Ti₄Fe₃Ir (P4/mmm) | r2SCAN (remark: doubtful) | density of states within about 0.4 eV of the Fermi energy: 0.537 states/eV per atom | electron spin polarization in an energy window around E_F: 19.63 % | largest atomic spin magnetic moment: 1.457 μB
SrPdPO5 (C2/c) | PBEsol (remark: doubtful: a missing or small moment may come from starting with too little spin, or none) | density of states within about 0.4 eV of the Fermi energy: 0.469 states/eV per atom
Co₂B (I4/mcm) | SOGGA | density of states within about 0.4 eV of the Fermi energy: 1.063 states/eV per atom | electron spin polarization in an energy window around E_F: -48.27 % | largest atomic spin magnetic moment: 0.947 μB; vs measured: ordered moment 0.8 μB (tetragonal CuAl2-type, for Co)
Ti₆Al₇ (R3̄m) | HSE06 | density of states within about 0.4 eV of the Fermi energy: 0.374 states/eV per atom
AgAl (Pmmn) | WC | density of states within about 0.4 eV of the Fermi energy: 0.251 states/eV per atom
Re₂WNi₁₂ (I4/m) | r2SCAN-L | density of states within about 0.4 eV of the Fermi energy: 0.940 states/eV per atom
ScTiIrNi (F4̄3m), Sc_Ir×, 32-atom supercell | r2SCAN+rVV10 | density of states within about 0.4 eV of the Fermi energy: 0.896 states/eV per atom
Ca₂Zn₇In (P4̄m2), Ni_Zn (site 3 of 5), 3.57% Ni doping | r2SCAN+SOC | density of states within about 0.4 eV of the Fermi energy: 0.450 states/eV per atom
NpAl₄ (Imma), In_Al (11-fold site), 12.5% In doping | PBEsol (remark: not the ground state) | density of states within about 0.4 eV of the Fermi energy: 1.469 states/eV per atom | electron spin polarization in an energy window around E_F: 68.23 % | total spin magnetic moment of the cell: 8.197 μB | largest atomic spin magnetic moment: 3.482 μB
CaCuO₂ (P4/mmm), Mg_Cu, 25% Mg doping | rMS-RPBEl | density of states within about 0.4 eV of the Fermi energy: 0.148 states/eV per atom
Zr₄N₃ (C2/m), Hᵢ×, 42-atom supercell | PBEsol | density of states within about 0.4 eV of the Fermi energy: 0.363 states/eV per atom
B2 W₀.₅Mo₀.₅, Va_Mo×, 32-atom supercell | PBEsol | density of states within about 0.4 eV of the Fermi energy: 0.518 states/eV per atom
Mg₃Y₄Ru₂ (P2/m), Mg_Ru×, 36-atom supercell | TM | density of states within about 0.4 eV of the Fermi energy: 0.837 states/eV per atom
MoIr₂Co (Cmcm), Co_Ir×, 32-atom supercell | BEEF-vdW | density of states within about 0.4 eV of the Fermi energy: 0.849 states/eV per atom | electron spin polarization in an energy window around E_F: 5.69 % | total spin magnetic moment of the cell: 4.659 μB | largest atomic spin magnetic moment: 1.081 μB
Ca₃LaAl₈ (R3m), Ta_Ca (next to 12 Al, 3 Ca and 1 La), 16.7% Ta doping | HSE06 | density of states within about 0.4 eV of the Fermi energy: 0.405 states/eV per atom
Ge5Si5C2 (P1), As substituting for Si (site 5 of 5), 1 in 10 | vdW-DF2 | density of states within about 0.4 eV of the Fermi energy: 0.185 states/eV per atom